Computed values

## ZnK3F6 [P-1, triclinic], +1.5% biaxial strain in the (001) plane
DFT-HSE06 results
remark: doubtful: a missing or small moment may come from starting with too little spin, or none
calculated band gap E_g: 0.00 eV

## TiSSe [P3m1, trigonal]
PBEsol+DMFT results
largest local d moment surviving at long times in the paramagnet: 0.081 Bohr magnetons
largest unscreened (instantaneous) d-shell local moment: 1.480 Bohr magnetons
ratio of the quasiparticle effective mass to the band mass: 1.065

## IrAsTe [Pmn21, orthorhombic]
DFT-HSE06 results
calculated minimum direct band gap: 1.909 eV

## EuTi2Ir2 [I4/mmm], on the lattice of CaTi2Ir2
DFT-HSE06 results
frequency of the lowest Γ-point optical mode (negative values denote imaginary frequencies): 97.68 cm⁻¹

## La2GaSi2 [P4/mbm]
DFT-HSE06 results
remark: doubtful: the k-mesh, or the interpolation on it, may be too coarse
D(E) averaged from about 0.2 eV below to about 0.2 eV above E_F: 0.413 states/eV per atom

## ordered NbAs0.25P0.75 [C2, monoclinic], +1.5% biaxial strain in the (001) plane
DFT-r2SCAN results
remark: without LO-TO splitting
highest-frequency Γ mode without LO–TO splitting: 378 cm⁻¹

## CuHg2AlS4 [I-42m]
DFT-HSE06 results
electron band mass: 0.16 m0

## CuPd3 [Pmm2, orthorhombic]
DFT-HSE06 results
remark: without LO-TO splitting
highest-frequency Γ mode without LO–TO splitting: 219 cm⁻¹

## Ti4B3C [Cm, monoclinic]
RPA@r2SCAN results
formation energy from the elements: -0.79 eV per atom

## Ag2Ba2SeTeCl2 [P4mm, tetragonal]
DFT-HSE06 results
calculated band gap E_g: 2.34 eV

## Tl2AgAsS2 [I-4m2, tetragonal], at 1 GPa
DFT-PBEsol results
remark: without LO-TO splitting
highest-frequency Γ mode without LO–TO splitting: 261 cm⁻¹

## SnGe8C [R3m, rhombohedral]
PET-OMAD-S (machine-learned potential) results
remark: without LO-TO splitting
highest-frequency Γ mode without LO–TO splitting: 606 cm⁻¹

## I8Br3Cl [P1]
HSE06+D3(BJ) results
formation energy from the elements: -0.45 eV per atom

## Ni2PdCo [P4/mmm, tetragonal]
DFT-PBEsol results
c12: 169.3 GPa
c13: 177.0 GPa
c33: 302.4 GPa
c44: 138.1 GPa
largest local magnetic moment (spin contribution): 1.841 Bohr magnetons
Hill-averaged Poisson ratio: 0.299

## Ta4ZnC2S [P-6m2]
DFT-PBEsol results
c33: 290.8 GPa
c44: 133.3 GPa
Hill-averaged Poisson ratio: 0.259
longitudinal wave speed c_L in a polycrystal: 5.304 km s⁻¹
polycrystalline transverse sound velocity: 3.025 km s⁻¹
θ_D^el: 419.1 K

## Pb4SrBaTe6 [C2/m, monoclinic], -1.2% uniaxial strain along [010]
DFT-HSE06 results
calculated minimum direct band gap: 1.842 eV

## L12 Pd3Sn [Pm-3m], +3% biaxial strain in the (110) plane
vdW-DF3-opt1 results
atomic volume: 16.4 Å^3/atom
experiment: unstrained Pd3Sn (Pm-3m): volume = 15.61 Å³/atom (diffraction)

## Y2Pt2Au [Immm]
PET-OMat-S (machine-learned potential) results
B_0: 108 GPa

## YBa2O4 [I4/mmm, tetragonal]
HSEsol results
D(E) averaged from about 0.2 eV below to about 0.2 eV above E_F: 0.808 states/eV per atom

## ordered Hg0.25Zn0.75S [R3m, rhombohedral]
PBEsol+D3(BJ)+U results
calculated minimum direct band gap: 0.857 eV

## HfSrBaS4 [P21/m, monoclinic]
MACE-MPA-0 (machine-learned potential) results
formation energy from the elements: -1.86 eV per atom

## HfCs2Cl4Br2 [I4/mmm, tetragonal]
DFT-r2SCAN results
remark: doubtful
harmonic mean of the directional hole effective masses: 1.596 m0

## InBNP [Pmc21]
DFT-r2SCAN results
D_calc: 5.130 g cm⁻³
mean distance to the closest neighbouring atom: 1.847 angstrom
cell length a: 3.399 angstrom
b: 6.230 angstrom
lattice constant c: 5.216 angstrom
average distance from the In site to its 2 nearest neighbors: 2.210 angstrom

## Al2WTi3 [P4/mmm, tetragonal]
vdW-DF-C09 results
D(E) averaged from about 0.4 eV below to about 0.4 eV above E_F: 0.724 states/eV per atom